Computed values

When Al3InP2Sb2 [#8] is calculated with r2SCAN+SOC, the E_form is -0.39 eV per atom. We ran DFT-PBEsol on BaO2S2SrZn2 [#156] and found that its static dielectric constant ε_0 is 11.5. When antiperovskite AlCLu3 is calculated with DFT-r2SCAN, the density of states N(E) averaged over approximately E_F ± 0.2 eV is 0.116 states/eV per atom. We ran DFT-PBEsol on Si4Sr3Y [#8] and found that its E_form is -0.55 eV per atom. When wolframite-type nickel molybdate (-3% biaxial strain parallel to (001), zero out-of-plane strain) is calculated with r2SCAN+rVV10 (remark: not the ground state), the highest spin magnetic moment among all atomic sites is 1.596 μB, the strain energy E_s is 24.72 meV/atom and the mean biaxial stress (tension positive) is -13.73 GPa. When unstrained NiMoO4 (C2/m) is measured, the ordered moment is 1.45 μB (for Ni, 1.5 K, neutron powder diffraction). We ran r2SCAN+D3(BJ)-ATM on PtN2 [Pa-3] (+2.4% biaxial strain in the (001) plane) and found that its cell volume per atom is 9.7 Å³/atom. We ran DFT-PBEsol on BeMg3STe3 [#160] and found that its calculated direct band gap is 1.805 eV. When CdLi2Se4Si [#82] (ε = -2.4% along [100], all other strain components zero) is calculated with r2SCAN50, the calculated bandgap is 5.95 eV.